With MACE-MPA-0 (machine-learned potential), we obtain for TaNbAl₆ [C2/m] (P = 8 GPa) a mean atomic volume of 14.7 Å³/atom.
With r2SCAN, we obtain for MnGa₄ [Im3̄m] ((001)-plane biaxial strain: +1.2%) (remark: doubtful) a density of electronic states g(E) within roughly 0.4 eV on either side of the Fermi level of 0.243 states/eV per atom and an E_strained − E_unstrained of 2.733 meV per atom.
Calculations on CaCrSnO₅ [C2/c] with PBE+U yield a unit-cell edge length a of 7.023 Å, a b lattice parameter of 9.270 Å, a c lattice constant of 7.388 Å and a conventional-cell β of 115.5 °.
Calculations on cubic gallium mononitride with r²SCAN+D4 yield a compression modulus of 204 GPa. As measured, GaN (wurtzite, P63mc) has a bulk modulus of 195 GPa.
Calculations on CdMgSSe [P3m1] (+1.5% [11̄00] uniaxial strain) with PBE+D4 yield an electron effective mass of 0.15 m₀.
Calculations on InGaPAs [R3m] ((0001)-plane biaxial strain: +1.2%) with GFN1-xTB (tight binding) yield a mean atomic volume of 24.8 Å³/atom.
Calculations on Ge2SnC3 [P3m1] with MACE-MPA-0 (machine-learned potential) yield a C44 of 53.36 GPa, a Poisson's ratio from the Hill-averaged bulk and shear moduli of 0.286, an empirical-model Hv of 10.32 GPa, a longitudinal wave speed c_L in a polycrystal of 6.203 km/s, a transverse elastic wave velocity in the polycrystal of 3.393 km/s and a θ_D^el of 467.6 K.
With PBE, we obtain for Mg₃CuO₄ [P2/m] a net magnetic moment μ of 0.04 μB per atom.
With GFN1-xTB (tight binding), we obtain for lonsdaleite (carbon) a polycrystalline shear modulus in the Voigt-Reuss-Hill approximation of 513.4 GPa, an aggregate Young's modulus Y (VRH) of 1164 GPa, a C11 of 1258 GPa, a C12 of 215.1 GPa, a C13 of 94.79 GPa and a C33 of 1437 GPa. In the lab, C (diamond, Fd-3m) shows a shear modulus of 533.4 GPa and a Young's modulus of 1200 GPa (natural diamond).
Calculations on CuPt-ordered InGaP2 [R3m] (+1.5% uniaxial strain along [0001]) with PBEsol yield a lowest Γ-point phonon frequency excluding acoustic modes (imaginary reported as negative) of 64.73 cm⁻¹.
Calculations on Ni5Al3 [Cmmm] (-1% biaxial strain in the (001) plane) with PBEsol yield a calculated E_g of 0.00 eV.
With SevenNet-0 (machine-learned potential), we obtain for ScAlO₃ (scandium orthoaluminate) [R3] a compression modulus of 166 GPa. Measurements on ScAlO3 (Pnma) find a bulk modulus of 218 GPa (isothermal equation of state from diffraction to 5.2 GPa).
Calculations on Ge3SiO8 [R-3] with PBEsol yield a unit-cell edge length a of 6.523 Å, a c lattice constant of 8.167 Å, a density ρ of 6.190 g/cm^3, an average nearest-neighbor distance ⟨d_NN⟩ of 1.848 Å, a d_min(Ge–first shell) of 1.888 Å and a distance from Ge to its farthest first-shell neighbor of 1.954 Å.
Calculations on ScBN2 [C2/m] (+2.4% biaxial strain in the (001) plane, other dimensions held) with PBE (remark: doubtful) yield an E_strained − E_unstrained of 19.05 meV per atom.
Calculations on Ge3As5 [R3m] (at 1 GPa) with r2SCAN (remark: doubtful: it relaxed to a cell whose proportions differ from the given one's by over 8%) yield a density of electronic states g(E) within roughly 0.2 eV on either side of the Fermi level of 0.289 states/eV per atom.
Calculations on Ba2Hf2N3H3 [P-4m2] with LAK yield a directionally averaged hole effective mass (harmonic mean) of 0.750 m₀.
Calculations on BiSbS3 [R3m] with LDA yield a polycrystalline shear modulus in the Voigt-Reuss-Hill approximation of 30.73 GPa, an aggregate Young's modulus Y (VRH) of 75.94 GPa, a C11 of 110.8 GPa, a C12 of 32.07 GPa, a C13 of 29.02 GPa and a C33 of 54.67 GPa.
Calculations on BaZrIn₆ [P4/mmm] (+1% [001] uniaxial strain) with PET-MAD-S 1.6 (machine-learned potential) yield a mean atomic volume of 26.2 Å³/atom.
Calculations on HfSiC2 [R3m] with PBEsol yield a density ρ of 7.392 g/cm^3, an average nearest-neighbor distance ⟨d_NN⟩ of 1.963 Å, a unit-cell edge length a of 3.279 Å, a c lattice constant of 16.69 Å and an average of the 4 shortest interatomic distances from the Hf site of 2.121 Å.
With MACE-MPA-0 (machine-learned potential), we obtain for HfZrO₄ (hafnium zirconate) [Pc] ((010)-plane biaxial strain: +2.25%) an E_strained − E_unstrained of 15.86 meV per atom and a mean in-plane stress σ_∥ (positive = tensile) of 9.659 GPa.
With MACE-MPA-0 (machine-learned potential), we obtain for zinc-blende BP [F-43m] (-1.2% biaxial strain in the (110) plane) a mean atomic volume of 11.4 Å³/atom. Measurements on unstrained BP (F-43m) find a volume of 11.68 Å³/atom (diffraction).
Calculations on IrCoCu₂Al₄ [Cmm2] with PBE yield a distance from Co to its farthest first-shell neighbor of 3.124 Å.
With r2SCAN, we obtain for Pb3CGe2 [Cm] a density of electronic states g(E) within roughly 0.4 eV on either side of the Fermi level of 0.223 states/eV per atom.
With r²SCAN+D3(BJ), we obtain for GeSSe [P2/m] a density ρ of 4.760 g/cm^3, an average nearest-neighbor distance ⟨d_NN⟩ of 2.458 Å, a unit-cell edge length a of 6.038 Å, a b lattice parameter of 3.507 Å, a c lattice constant of 6.052 Å and a conventional-cell β of 90.68 °. Measurements on GeSSe (α) find a density of 4 g/cm³.